## rhombohedral BaCr$_{3}$(BO$_{3}$)$_{4}$ (space group R32, rhombohedral)
HSE06 results
computed bandgap: 0.20 eV

## monoclinic TlMn$_{3}$O$_{8}$ (space group C2/m, monoclinic)
HSE06 results
computed bandgap: 0.12 eV

## stannite Ag$_{2}$ZnSnS$_{4}$
GW (G0W0 from r2SCAN) results
computed bandgap: 1.55 eV

## Cu2HgSnSe2S2 (space group C2)
GW (G0W0 from HSE06) results
computed bandgap: 0.63 eV

## rhombohedral Ca$_{3}$TaO$_{6}$ (space group R$\bar{3}$, rhombohedral)
HSE06 results
computed bandgap: 0.15 eV

## tetragonal Zr$_{2}$NiRuSb$_{2}$ (space group I$\bar{4}$2d, tetragonal)
GW (G0W0 from r2SCAN) results
computed bandgap: 0.79 eV

## rutile TiO$_{2}$, with r2SCAN cell and atomic positions
G0W0 from PBE results
computed bandgap: 3.22 eV
lab value: band gap 3.0 eV (rutile)

## triclinic NdCuW$_{2}$O$_{8}$ (space group P$\bar{1}$, triclinic)
GW (G0W0 from r2SCAN) results
remark: 4f levels left out
computed bandgap: 2.73 eV

## triclinic MgVO$_{3}$ (space group P$\bar{1}$, triclinic)
HSE06 results
computed bandgap: 3.00 eV

## monoclinic C$_{12}$H$_{6}$KN$_{4}$O$_{2}$S (space group P2$_{1}$/m, monoclinic)
HSE06 results
computed bandgap: 1.13 eV

## tetragonal Sr$_{5}$SbP$_{2}$ (space group I4/mcm, tetragonal)
r2SCAN+rVV10 results
computed bandgap: 0.55 eV

## trigonal Rb$_{2}$PdC$_{2}$ (space group P$\bar{3}$m1, trigonal)
GW (G0W0 from r2SCAN) results
computed bandgap: 2.88 eV
lab value: optical gap 2.77 eV (at the absorption edge's inflection point, at an unstated temperature, by diffuse reflectance, on a powder)

## monoclinic Cs$_{2}$KNp$_{2}$O$_{7}$ (space group P2$_{1}$, monoclinic)
r2SCAN results
computed bandgap: 0.99 eV

## Cu2ZnSnSe4 (space group I-42m), on the HSE06 structure
G0W0 from HSE06 results
computed bandgap: 0.98 eV
lab value: Cu2ZnSnSe4 (I-4): band gap 1.0 eV (direct)

## rhombohedral Ag$_{6}$MgF$_{8}$ (space group R$\bar{3}$, rhombohedral)
GW (G0W0 from r2SCAN) results
computed bandgap: 3.18 eV

## ZnNiPt2O6 (space group Cmmm)
GW (G0W0 from r2SCAN) results
computed bandgap: 1.52 eV